DFT results

kieserite-type MgH<sub>2</sub>SeO<sub>5</sub>; DFT-PBEsol; mass density: 3.180 g/cm3; mean nearest-neighbor separation: 1.478 angstrom; lattice parameter a: 6.868 angstrom; b: 8.222 angstrom; c: 7.643 angstrom; conventional-cell β: 116.3 °
LaP<sub>3</sub>O<sub>8</sub> in Cm, monoclinic; DFT-PBEsol; mass density: 4.094 g/cm3; mean nearest-neighbor separation: 1.662 angstrom; lattice parameter a: 15.02 angstrom; b: 3.779 angstrom; c: 5.144 angstrom; conventional-cell β: 91.44 °
cubic CsPbBr3 in Pm-3m; DFT-PBEsol; mass density: 4.736 g/cm3; mean nearest-neighbor separation: 3.184 angstrom; lattice parameter a: 5.880 angstrom; ⟨d⟩ from the Br site to its 2 NNs: 2.940 angstrom [measured: a = 5.87 Å (diffraction); CsPbBr3 (orthorhombic, Pnma): density = 4.86 g/cm³]
auricupride (Cu<sub>3</sub>Au); DFT-PBEsol; mass density: 12.57 g/cm3; mean nearest-neighbor separation: 2.626 angstrom; lattice parameter a: 3.714 angstrom; ⟨d⟩ from the Cu site to its 12 NNs: 2.626 angstrom [measured: a = 3.74 Å (ordered cubic)]
La2ScRuO6 in Fm-3m; DFT-PBEsol; mass density: 6.918 g/cm3; mean nearest-neighbor separation: 2.134 angstrom; lattice parameter a: 7.932 angstrom; ⟨d⟩ from the Ru site to its 6 NNs: 1.961 angstrom
In in R-3m; DFT-PBEsol; mass density: 7.430 g/cm3; mean nearest-neighbor separation: 3.142 angstrom; lattice parameter a: 3.515 angstrom; c: 7.196 angstrom; ⟨d⟩ from the In site to its 6 NNs: 3.142 angstrom [measured: In (face-centred tetragonal, I4/mmm): density = 7.31 g/cm³ (293 K)]
HfVSiGe in Pmm2, orthorhombic; DFT-PBEsol; mass density: 8.673 g/cm3; mean nearest-neighbor separation: 2.621 angstrom; lattice parameter a: 2.973 angstrom; b: 8.327 angstrom; c: 5.106 angstrom; ⟨d⟩ from the Hf site to its 12 NNs: 2.895 angstrom
Cs<sub>2</sub>PbSnBr<sub>6</sub> in P4/mmm, tetragonal, P4/mmm configuration, 33% heteroatomic pairs; DFT (r2SCAN); mass density: 4.357 g/cm3; mean nearest-neighbor separation: 3.171 angstrom
LiSnTeSe in R3m, rhombohedral; DFT-PBE; mass density: 5.468 g/cm3; mean nearest-neighbor separation: 2.862 angstrom; lattice parameter a: 4.132 angstrom; c: 20.47 angstrom; ⟨d⟩ from the Li site to its 6 NNs: 2.892 angstrom
SnSi<sub>2</sub>O<sub>6</sub> in C222, orthorhombic, pressurized to 12 GPa; DFT-PBE; mass density: 4.204 g/cm3; mean nearest-neighbor separation: 1.662 angstrom; ⟨d⟩ from the Sn site to its 4 NNs: 1.950 angstrom
ferrous sulfide in P4/nmm, tetragonal; DFT-PBE (remark: not the ground state); mass density: 4.721 g/cm3; mean nearest-neighbor separation: 2.184 angstrom; lattice parameter a: 3.119 angstrom; c: 6.357 angstrom; ⟨d⟩ from the Fe site to its 6 NNs: 2.362 angstrom [measured: density = 4.3 g/cm³ (mackinawite, natural mineral, minor Ni, calculated from X-ray cell), a = 3.68 Å (mackinawite)]
RuAs<sub>4</sub> in P-1, triclinic; DFT-PBEsol; mass density: 7.112 g/cm3; mean nearest-neighbor separation: 2.422 angstrom; lattice parameter a: 5.037 angstrom; b: 7.556 angstrom; c: 8.048 angstrom; ⟨d⟩ from the As site to its 4 NNs: 2.463 angstrom
LiAgO in P4/mmm; DFT-PBEsol; mass density: 6.196 g/cm3; mean nearest-neighbor separation: 2.062 angstrom; lattice parameter a: 2.913 angstrom; c: 4.132 angstrom; ⟨d⟩ from the O site to its 9 NNs: 2.345 angstrom
Mg<sub>3</sub>CdCu<sub>4</sub>O<sub>8</sub> in Pm, monoclinic; DFT-PBEsol; mass density: 4.923 g/cm3; mean nearest-neighbor separation: 1.953 angstrom; lattice parameter a: 5.567 angstrom; b: 3.253 angstrom; c: 10.75 angstrom; conventional-cell β: 100.4 °
PbZnSe<sub>2</sub> in P3m1, trigonal; DFT-PBE; mass density: 5.793 g/cm3; mean nearest-neighbor separation: 2.610 angstrom; lattice parameter a: 4.135 angstrom; c: 8.332 angstrom; ⟨d⟩ from the Zn site to its 4 NNs: 2.517 angstrom
LiIn in Fd-3m; DFT-PBE; mass density: 4.979 g/cm3; mean nearest-neighbor separation: 2.977 angstrom; lattice parameter a: 6.874 angstrom; ⟨d⟩ from the In site to its 8 NNs: 2.977 angstrom [measured: density = 5.158 g/cm³ (single crystal, 293 K), a = 6.792 Å (NaTl type, 300 K)]
cubic aluminium phosphide; DFT-PBEsol; mass density: 2.353 g/cm3; mean nearest-neighbor separation: 2.368 angstrom; lattice parameter a: 5.469 angstrom; ⟨d⟩ from the Al site to its 4 NNs: 2.368 angstrom [measured: density = 2.4 g/cm³ (cubic, 300 K), a = 5.451 Å (cubic)]
Sn<sub>2</sub>SSe<sub>2</sub>Te in P3m1, trigonal; PBE+D3(BJ); mass density: 5.993 g/cm3; mean nearest-neighbor separation: 2.772 angstrom; lattice parameter a: 3.819 angstrom; c: 12.18 angstrom; ⟨d⟩ from the Sn site to its 6 NNs: 2.905 angstrom
ZrSi<sub>3</sub>O<sub>8</sub> in Cmmm, orthorhombic; DFT-PBEsol; mass density: 4.638 g/cm3; mean nearest-neighbor separation: 1.815 angstrom; lattice parameter a: 6.024 angstrom; b: 6.300 angstrom; c: 5.726 angstrom; ⟨d⟩ from the Zr site to its 6 NNs: 2.036 angstrom
ScCoTe in P4/nmm, tetragonal; DFT-PBEsol; mass density: 6.514 g/cm3; mean nearest-neighbor separation: 2.658 angstrom
LaOs4Sb12 in Im-3; DFT-PBE; mass density: 9.360 g/cm3; mean nearest-neighbor separation: 2.704 angstrom; lattice parameter a: 9.427 angstrom; ⟨d⟩ from the La site to its 12 NNs: 3.528 angstrom [measured: a = 9.303 Å (filled skutterudite)]
TaZr<sub>2</sub>NbSi<sub>4</sub> in Pmmm, orthorhombic; DFT-PBE; mass density: 6.973 g/cm3; mean nearest-neighbor separation: 2.647 angstrom; lattice parameter a: 3.739 angstrom; b: 4.741 angstrom; c: 7.638 angstrom; ⟨d⟩ from the Ta site to its 4 NNs: 2.620 angstrom
Ti2Ta2NbNi5 in P4/mmm; DFT-PBEsol; mass density: 10.42 g/cm3; mean nearest-neighbor separation: 2.622 angstrom; lattice parameter a: 2.735 angstrom; c: 17.98 angstrom; average distance from the Ni site to its first coordination shell: 2.759 angstrom
In<sub>6</sub>Al<sub>2</sub>P<sub>7</sub>As in P3m1, trigonal; DFT (r2SCAN); mass density: 4.356 g/cm3; mean nearest-neighbor separation: 2.486 angstrom; lattice parameter a: 4.106 angstrom; c: 27.02 angstrom; ⟨d⟩ from the In site to its 4 NNs: 2.544 angstrom